Q: What does DFT-PBEsol give for CdS in P6₃/mmc (uniaxial [112̄0] strain of +2%) (remark: without LO-TO splitting)?
A: The maximum zone-center phonon frequency (no LO-TO splitting) is 262 cm⁻¹.
In the lab, CdS (F-43m) shows a highest zone-centre phonon of 246 cm⁻¹ (film, 4.1 nm, 100 K, in situ resonant Raman).

Q: What does GFN1-xTB (tight binding) give for ordered Si₀.₃₇₅Ge₀.₆₂₅ in P4̄3m (-1% (001) biaxial strain) (remark: without LO-TO splitting)?
A: The maximum zone-center phonon frequency (no LO-TO splitting) is 334 cm⁻¹.

Q: What does DFT-PBEsol give for ordered ZnS₀.₅Se₀.₅ in P3m1 (uniaxial [0001] strain of -0.75%) (remark: without LO-TO splitting)?
A: The maximum zone-center phonon frequency (no LO-TO splitting) is 305 cm⁻¹.

Q: What does MACE-MPA-0 (machine-learned potential) give for PtNiSi₄ in R3̄m (remark: without LO-TO splitting)?
A: The maximum zone-center phonon frequency (no LO-TO splitting) is 320 cm⁻¹.